{"formula": "BaMoSbO₆", "sg": "P312, trigonal", "xc": "r2SCAN+U", "volume [Å3/atom]": 15.7}
{"formula": "Nd(BF₄)₃", "sg": "P6₃/m, hexagonal", "xc": "DFT-r2SCAN", "volume [Å3/atom]": 12.7}
{"formula": "V6SnSi", "sg": "Pm-3", "xc": "DFT-r2SCAN", "volume [Å3/atom]": 13.9}
{"formula": "Fr2CrBr4", "sg": "I4/mmm", "xc": "r2SCAN+U+rVV10", "volume [Å3/atom]": 36.8}
{"formula": "K₃AgMgCl₆", "sg": "R3̄m, rhombohedral", "xc": "r2SCAN+rVV10", "volume [Å3/atom]": 28.1}
{"formula": "Na₃TiF₇", "sg": "Cm, monoclinic", "xc": "DFT-r2SCAN", "volume [Å3/atom]": 12.7}
{"formula": "CsKIrF₆", "sg": "P312, trigonal", "xc": "DFT-r2SCAN", "volume [Å3/atom]": 22.4}
{"formula": "CsCeCoSe₃", "sg": "Cmcm, orthorhombic", "xc": "r2SCAN+rVV10", "volume [Å3/atom]": 30.4}
{"formula": "C₁₄H₁₄Mn₂N₂O₁₆P₂", "sg": "P1̄, triclinic", "xc": "r2SCAN+rVV10", "volume [Å3/atom]": 9.8}
{"formula": "CuHgSeCl", "sg": "Pbam, orthorhombic", "experiment": "volume = 23.54 Å³/atom (diffraction)", "xc": "DFT-r2SCAN", "volume [Å3/atom]": 24.0}
{"formula": "CaAg₄F₇", "sg": "P1̄, triclinic", "xc": "DFT-r2SCAN", "volume [Å3/atom]": 15.4}
{"formula": "AcNiSn2", "sg": "Cmcm", "xc": "DFT-r2SCAN", "volume [Å3/atom]": 24.9}
{"formula": "CsSrBrCl2", "sg": "P4/mmm", "xc": "r2SCAN+rVV10", "volume [Å3/atom]": 37.5}
{"formula": "Mn₂VBr₆", "sg": "C2/m, monoclinic", "xc": "r2SCAN+U+rVV10", "volume [Å3/atom]": 26.5}
{"formula": "PbCdTeO₆", "sg": "P3̄1c, trigonal", "xc": "DFT-r2SCAN", "volume [Å3/atom]": 13.4}
{"formula": "CuInSnSe₄", "sg": "Imma, orthorhombic", "xc": "r2SCAN+rVV10", "volume [Å3/atom]": 23.8}
{"formula": "AuNbS₃", "sg": "P2₁/m, monoclinic", "xc": "r2SCAN+rVV10", "volume [Å3/atom]": 21.1}
{"formula": "Na₆GeI₈", "sg": "Fm3̄m, cubic", "xc": "r2SCAN+rVV10", "volume [Å3/atom]": 34.1}
{"formula": "K₃HoAc₂Se₆", "sg": "C2/m, monoclinic", "xc": "r2SCAN+rVV10", "volume [Å3/atom]": 32.0}
{"formula": "K3CdB5O10", "sg": "P21/c", "experiment": "volume = 13.75 Å³/atom (296 K, diffraction)", "xc": "DFT-r2SCAN", "volume [Å3/atom]": 13.5}
{"formula": "C₄H₂₀N₁₈O₂", "sg": "P1̄, triclinic", "xc": "r2SCAN+rVV10", "volume [Å3/atom]": 8.2}
{"formula": "Pt₈Zn₂Si", "sg": "C2/m, monoclinic", "xc": "DFT-r2SCAN", "volume [Å3/atom]": 15.2}
{"formula": "C₁₄H₁₂N₂O₄", "sg": "P1̄, triclinic", "experiment": "volume = 9.71 Å³/atom (173 K, diffraction)", "xc": "r2SCAN+rVV10", "volume [Å3/atom]": 9.0}
{"formula": "LiNpICl₄", "sg": "C2/m, monoclinic", "xc": "r2SCAN+U", "volume [Å3/atom]": 35.7}
{"formula": "Cs₃K₂HgF₉", "sg": "P3̄m1, trigonal", "xc": "DFT-r2SCAN", "volume [Å3/atom]": 21.6}
{"formula": "WCr₂B₄", "sg": "Immm, orthorhombic", "xc": "DFT-r2SCAN", "volume [Å3/atom]": 8.7}
{"formula": "YMgPtCu", "sg": "F4̄3m, cubic", "xc": "DFT-r2SCAN", "volume [Å3/atom]": 18.4}
{"formula": "ScGa₃", "sg": "R3̄m, rhombohedral", "experiment": "ScGa3 (Pm-3m): volume = 17.17 Å³/atom (diffraction)", "xc": "DFT-r2SCAN", "volume [Å3/atom]": 17.0}
{"formula": "bismuth zinc titanate (Bi₂ZnTiO₆)", "sg": "Amm2, orthorhombic", "xc": "DFT-r2SCAN", "volume [Å3/atom]": 13.9}
{"formula": "neodymium tantalate (NdTaO₄)", "sg": "P2₁/c, monoclinic", "experiment": "NdTaO4 (C2/c): volume = 13.06 Å³/atom (diffraction)", "xc": "DFT-r2SCAN", "volume [Å3/atom]": 13.2}
{"formula": "Ag2GaSe2S", "sg": "Cc", "xc": "DFT-r2SCAN", "volume [Å3/atom]": 24.1}
{"formula": "KBaTaS₄", "sg": "P2₁/m, monoclinic", "xc": "r2SCAN+rVV10", "volume [Å3/atom]": 29.5}